Calculations on ZrHf3O8 in Immm with SevenNet-0 (machine-learned potential) yield a G_VRH of 90.10 GPa, a modulus of elasticity (Hill average) of 233.8 GPa, a Voigt-Reuss-Hill Poisson ratio ν_VRH of 0.297, a longitudinal sound velocity vl (polycrystalline) of 6.205 km s⁻¹, a vt (polycrystal) of 3.332 km s⁻¹ and a Debye characteristic temperature from elastic data of 472.7 K.

With GGA-PBE, we obtain for cubic zirconia in Fm-3m (at 6 GPa) a cell volume per atom of 11 Å³ per atom. In the lab, ZrO2 (Fm-3m) at ambient pressure shows a volume of 11.34 Å³/atom (diffraction).

Calculations on cubic perovskite strontium titanate (+2.4% uniaxial strain along [111], other dimensions held) with GW (G0W0 from LDA) yield a theoretical band-gap energy of 3.3 eV. Measurements on unstrained SrTiO3 (Pm-3m) find a band gap of 3.2 eV (bulk).

Calculations on Co5Ge2Si3 in P4/mmm (+0.5% biaxial strain in the (001) plane) with GGA-PBE yield an a-axis length of 2.804 Å, a cell length c of 14.69 Å, a density of 7.535 g cm⁻³, an avg. NN distance rNN of 2.428 Å, a shortest bond length from Ge to its first coordination sphere of 2.528 Å and a distance from germanium to the furthest atom in its first coordination sphere of 3.136 Å.